DFT results

PBE predicts that rock-salt NaF (Fm-3m) has a Poisson's ratio ν<sub>H</sub> in the Hill approximation of 0.231, a longitudinal wave velocity of the polycrystalline aggregate of 5.655 km/s, a S-wave velocity of the polycrystalline material of 3.345 km/s and a θ<sub>D</sub> from the mean sound velocity of 469.8 K. As measured, it has a Poisson's ratio of 0.24, a longitudinal speed of sound of 5.666 km/s (isotropic speed), a transverse speed of sound of 3.34 km/s (rock salt, polycrystal) and a Debye temperature of 492 K (NaCl structure, from elastic constants, near 0 K).
mBJ gives GaSc<sub>2</sub>N<sub>3</sub> (#139) a m<sub>h</sub>* (harmonic average over directions) of 0.418 m₀.
r2SCAN predicts that MoGeC<sub>2</sub> (#160) has a V/N of 12.5 Å^3/atom.
GW (G0W0@PBE) gives GeSi<sub>3</sub> (#156) ([0001] axis strained uniaxially by -0.5%) a calculated minimum direct band gap of 1.175 eV.
PBEsol gives rock salt YS (#225) an incompressibility of 104 GPa. In the lab, YS (Fm-3m) shows a bulk modulus of 96.95 GPa (single crystal, from ultrasonic single-crystal elastic constants).
PW91 gives cubic LaH<sub>2</sub> an electronic DOS in a window of about ±0.2 eV centered on the Fermi energy of 0.321 states/eV per atom and a mean carrier speed at the Fermi energy of 5.039 10⁵ m/s.
PBEsol predicts that sphalerite (ZnS) ([111] axis strained uniaxially by -1.6%) (remark: without LO-TO splitting) has a highest phonon wavenumber at q = 0 (without LO–TO splitting) of 288 cm^-1. In experiments on unstrained ZnS (F-43m), the highest zone-centre phonon is 278 cm⁻¹ (at 16 K, by Raman scattering).
PBE predicts that IrMo (#164) has a calculated VBM–CBM gap of 0.00 eV. When IrMo (Pmma) is measured, the band gap is 0 eV (a metal, no gap).